Formula  Space group  System  Method  Remark  Result  measured
SnGaCuSe<sub>4</sub>  I-4  Zn<sub>Ga</sub> center, substituted fraction x = 1/5  DFT-HSE06  -  calculated widest gap near the Fermi level 1.502 eV; calculated gap between filled and empty levels 0.000 eV  undoped SnGaCuSe4 (tetragonal): band gap = 1.42 eV
ordered In<sub>0.25</sub>Ga<sub>0.75</sub>Se  Pmm2  -  HSE06+D3(BJ)  -  calculated widest gap near the Fermi level 1.628 eV; calculated gap between filled and empty levels 1.628 eV  -
Ga3AlSeTe5  Cm  As substituting for Te (site 2 of 5), 1 in 15  DFT (LDA)  -  calculated widest gap near the Fermi level 0.663 eV; calculated gap between filled and empty levels 0.000 eV  -
ordered CdS<sub>0.2</sub>Te<sub>0.8</sub>  Cm  P<sub>Te</sub> center (site 4 of 4), substituted fraction x = 1/12  DFT-HSE06  -  calculated widest gap near the Fermi level 1.347 eV; calculated gap between filled and empty levels 0.000 eV  -
ordered Cd<sub>0.5</sub>Hg<sub>0.375</sub>Zn<sub>0.125</sub>S  Pm  neutral V<sub>S</sub> center (site 7 of 8), calculated in a cell of 32 atoms  DFT-HSE06  -  calculated widest gap near the Fermi level 1.885 eV; calculated gap between filled and empty levels 1.885 eV  -
SrHfV2O8  P-3m1  neutral O vacancy (1-fold site), 36-atom cell  DFT-HSE06  doubtful: a hybrid seldom loses a moment, so this one has probably kept a false state from its start  calculated widest gap near the Fermi level 2.627 eV; calculated gap between filled and empty levels 2.086 eV; net spin moment of the cell 0.000 μB; largest spin moment on one atom 0.000 μB  -
β-MgMoO4  C2/m  Se substituting for O (site 1 of 5), 1 in 32  DFT-PBEsol  doubtful: the cell isn't fully relaxed  calculated widest gap near the Fermi level 2.898 eV; calculated gap between filled and empty levels 2.898 eV  undoped MgMoO4 (C2/m): band gap = 4.97 eV (single crystal, optical absorption edge)
Cu2ZnSnS4  Pmn21  Pb substituting for Sn, 1 in 4  DFT-HSE06  -  calculated widest gap near the Fermi level 0.695 eV; calculated gap between filled and empty levels 0.608 eV  -
CdHgSeTe  P2  Zn substituting for Hg (next to 2 Se and 2 Te), 1 in 6  DFT (LDA)  -  calculated widest gap near the Fermi level 0.255 eV; calculated gap between filled and empty levels 0.255 eV  -
cubic perovskite strontium metasilicate  -  -  BEEF-vdW  -  calculated widest gap near the Fermi level 3.054 eV; calculated gap between filled and empty levels 3.054 eV  -
SnPb<sub>5</sub>SSe<sub>5</sub>  P1  -  DFT (LDA)  -  calculated widest gap near the Fermi level 0.204 eV; calculated gap between filled and empty levels 0.204 eV  -
HfSn2SiO8  I-4m2  neutral Sn vacancy (8-fold site), 48-atom cell  DFT-HSE06  doubtful  calculated widest gap near the Fermi level 2.160 eV  -
Ba<sub>2</sub>KO<sub>6</sub>I  R-3  -  SCAN0  -  calculated widest gap near the Fermi level 5.814 eV; calculated gap between filled and empty levels 5.814 eV  -
ordered Mg<sub>0.5</sub>Zn<sub>0.5</sub>Ga<sub>2</sub>O<sub>4</sub>  C2/m  neutral Mg<sub>Ga</sub> center (4-fold site), calculated in a cell of 28 atoms  HISS  -  calculated widest gap near the Fermi level 3.596 eV; calculated gap between filled and empty levels 0.982 eV; net spin moment of the cell 1 μB; largest spin moment on one atom 0.303 μB  undoped Mg0.5Zn0.5Ga2O4 (alloy, Fd-3m): band gap = 4.75 eV (optical absorption)
B<sub>3</sub>N<sub>2</sub>P  C222  neutral V<sub>P</sub> center, calculated in a cell of 72 atoms  DFT-HSE06  -  calculated widest gap near the Fermi level 1.281 eV; calculated gap between filled and empty levels 1.062 eV; net spin moment of the cell 1 μB; largest spin moment on one atom 0.117 μB  -
KLiCrO4  I-4  -  DFT-r2SCAN  -  calculated widest gap near the Fermi level 3.369 eV; calculated gap between filled and empty levels 3.369 eV  -
Ag<sub>2</sub>GeSeTe<sub>2</sub>  Cm  B<sub>Ge</sub> center, substituted fraction x = 1/6  DFT-HSE06  -  calculated widest gap near the Fermi level 0.596 eV; calculated gap between filled and empty levels 0.000 eV  -
Na₂CaPbCl₆  #146  -  DFT-PBEsol  -  calculated widest gap near the Fermi level 4.308 eV; calculated gap between filled and empty levels 4.308 eV  -
MnCrO<sub>4</sub>  Cmcm  -  DFT-HSE06  not the ground state  calculated widest gap near the Fermi level 1.974 eV; calculated gap between filled and empty levels 1.974 eV; largest spin moment on one atom 4.352 μB  -
Zn<sub>7</sub>S<sub>4</sub>Se<sub>3</sub>  R3  -  DFT-HSE06  -  calculated widest gap near the Fermi level 2.926 eV; calculated gap between filled and empty levels 2.926 eV  -
CdAg<sub>2</sub>SiS<sub>4</sub>  Pmn2<sub>1</sub>  Zn<sub>Cd</sub> center, substituted fraction x = 1/4  DSH  -  calculated widest gap near the Fermi level 2.760 eV; calculated gap between filled and empty levels 2.760 eV  undoped CdAg2SiS4 (Pmn21): band gap = 2.56 eV (powder, diffuse reflectance)
Na2LaBiTe4  P2/m  Zr substituting for La, 1 in 4  DFT-HSE06  -  calculated widest gap near the Fermi level 1.206 eV; calculated gap between filled and empty levels 0.482 eV; net spin moment of the cell 1 μB; largest spin moment on one atom 0.708 μB  -
AlCaAsO  P6<sub>3</sub>mc  neutral Al<sub>i</sub> center, calculated in a cell of 32 atoms  B1WC  -  calculated widest gap near the Fermi level 1.671 eV; calculated gap between filled and empty levels 0.000 eV  -
Ga<sub>3</sub>In<sub>4</sub>P<sub>6</sub>As  Cm  -  DFT-HSE06  -  calculated widest gap near the Fermi level 1.080 eV; calculated gap between filled and empty levels 1.080 eV  -